Computed values

MgSiP$_{2}$O$_{8}$ (No. 38), neutral O$_{i}$ center, periodic cell with 24 atoms by SCAN -> theoretical widest band gap in the vicinity of the Fermi level 2.899 eV, theoretical energy of the lowest unoccupied state relative to the highest occupied state 1.726 eV
Al$_{5}$P$_{4}$As (No. 8), neutral V$_{P}$ center (site 1 of 2), periodic cell with 30 atoms by HSE06 -> theoretical widest band gap in the vicinity of the Fermi level 0.974 eV, theoretical energy of the lowest unoccupied state relative to the highest occupied state 0.536 eV, net spin magnetic moment per cell 1 μ_B, maximum spin magnetic moment on a single atom 0.062 μ_B
Hf$_{3}$Ge$_{3}$N$_{8}$ (No. 146), neutral H$_{i}$ center, periodic cell with 28 atoms by PBEsol -> theoretical widest band gap in the vicinity of the Fermi level 1.286 eV, theoretical energy of the lowest unoccupied state relative to the highest occupied state 0.000 eV
Zr$_{2}$TiSnN$_{4}$Cl$_{4}$ (No. 42), neutral Zr$_{i}$ center, periodic cell with 36 atoms by HSEsol -> theoretical widest band gap in the vicinity of the Fermi level 1.234 eV, theoretical energy of the lowest unoccupied state relative to the highest occupied state 1.234 eV
Pt$_{4}$SeS$_{7}$, sheet by GFN1-xTB (tight binding) -> theoretical widest band gap in the vicinity of the Fermi level 1.408 eV, theoretical energy of the lowest unoccupied state relative to the highest occupied state 1.408 eV
YAgO$_{2}$ (No. 194), Cl$_{O}$ center, 1 in every 16 substituted by PBEsol (remark: doubtful: the moment doesn't fit the electron count, so bands are partly filled on this k-mesh) -> theoretical widest band gap in the vicinity of the Fermi level 1.897 eV, theoretical energy of the lowest unoccupied state relative to the highest occupied state 0.000 eV
cesium tellurium chloride (Cs$_{2}$TeCl$_{6}$) (No. 225) by PBE0 -> theoretical widest band gap in the vicinity of the Fermi level 4.089 eV, theoretical energy of the lowest unoccupied state relative to the highest occupied state 4.089 eV [measured: optical gap = 3.15 eV (powder, 300 K, UV-vis absorption)]
SbAlSe$_{3}$ (No. 156) by PBE+D3(BJ) -> theoretical widest band gap in the vicinity of the Fermi level 0.819 eV, theoretical energy of the lowest unoccupied state relative to the highest occupied state 0.819 eV